crystal & symmetry & case & method & remark & result & measured \\
\hline
Au$_2$CaSnSe$_2$Te$_2$ & No. 5 & - & GGA-PBEsol & doubtful & mean high-frequency relative permittivity 11.52; isotropically averaged refractive index n(λ → ∞) 3.394 & - \\
SrTa$_2$S$_4$O$_2$ & No. 5 & - & r²SCAN & - & mean high-frequency relative permittivity 6.239; isotropically averaged refractive index n(λ → ∞) 2.498 & - \\
Cd2Sn3O8 & C2/m & at 6 GPa & r2SCAN+D3(BJ) & - & mean high-frequency relative permittivity 3.938; isotropically averaged refractive index n(λ → ∞) 1.984 & - \\
MgO & P42/mnm & - & GGA-PBEsol & - & mean high-frequency relative permittivity 2.995; isotropically averaged refractive index n(λ → ∞) 1.731; refractive index difference n$_e$ − n$_o$ -0.017 & MgO (Fm-3m): refractive index 1.736 (mean index); MgO (rocksalt, Fm-3m): electronic permittivity 2.95 (single crystal, 295 K, infrared reflectance) \\
Ca2SnTe3 & Immm & - & GGA-PBEsol & doubtful & mean high-frequency relative permittivity 12.44; isotropically averaged refractive index n(λ → ∞) 3.527 & - \\
LaAuSe$_2$ & No. 12 & (001) plane strained biaxially by -2% & GGA-PBEsol & doubtful & mean high-frequency relative permittivity 9.354; isotropically averaged refractive index n(λ → ∞) 3.058 & - \\
R-Nb2O5 & C2/m & -3% uniaxial strain along [001], other dimensions held & SG4 & - & mean high-frequency relative permittivity 5.531; isotropically averaged refractive index n(λ → ∞) 2.352 & unstrained Nb2O5 (B, C2/c): refractive index 2.64 (at 632.8 nm) \\
NaScBi$_2$O$_6$ & No. 146 & (0001) plane strained biaxially by -3% & N12 & doubtful & mean high-frequency relative permittivity 5.973; isotropically averaged refractive index n(λ → ∞) 2.444 & - \\
In2GaAlSe4 & C2 & +4.5% biaxial strain in the (001) plane, other dimensions held & r²SCAN & - & mean high-frequency relative permittivity 7.580; isotropically averaged refractive index n(λ → ∞) 2.753 & - \\
ordered Li$_3$Sb$_{0.5}$As$_{0.5}$ & No. 129 & superlattice with a 2 + 2 repeat & GGA-PBEsol & doubtful & mean high-frequency relative permittivity 9.513; isotropically averaged refractive index n(λ → ∞) 3.084 & - \\
NaBC & No. 194 & (0001) plane strained biaxially by -1.5% & LDA & doubtful & mean high-frequency relative permittivity 8.644; isotropically averaged refractive index n(λ → ∞) 2.940 & - \\
Sr$_2$NaO$_2$Br & No. 166 & - & SG4 & - & mean high-frequency relative permittivity 3.441; isotropically averaged refractive index n(λ → ∞) 1.855; refractive index difference n$_e$ − n$_o$ -0.062 & - \\
Rb$_4$MgP$_2$ & No. 166 & - & GGA-PBEsol & doubtful & mean high-frequency relative permittivity 5.406; isotropically averaged refractive index n(λ → ∞) 2.325 & - \\
ilmenite-type LiNbO$_3$ & - & - & GGA-PBEsol & - & mean high-frequency relative permittivity 4.489; isotropically averaged refractive index n(λ → ∞) 2.119; refractive index difference n$_e$ − n$_o$ -0.420 & LiNbO3 (R3c): electronic permittivity 4.5 (single crystal, at 1060 nm, square of refractive index at 1.06 um), refractive index 2.286 (single crystal, n0), size of the birefringence 0.09 (single crystal, at 589 nm) \\
Be$_2$Hg$_2$ZnS$_5$ & No. 119 & uniaxially strained by -3.6% along [110], zero transverse strain & GGA-PBEsol & doubtful & mean high-frequency relative permittivity 7.436; isotropically averaged refractive index n(λ → ∞) 2.727 & - \\
Sr4As2ClBr & P2/m & +2% biaxial strain in the (100) plane, other dimensions held & GGA-PBEsol & doubtful & mean high-frequency relative permittivity 5.843; isotropically averaged refractive index n(λ → ∞) 2.417 & - \\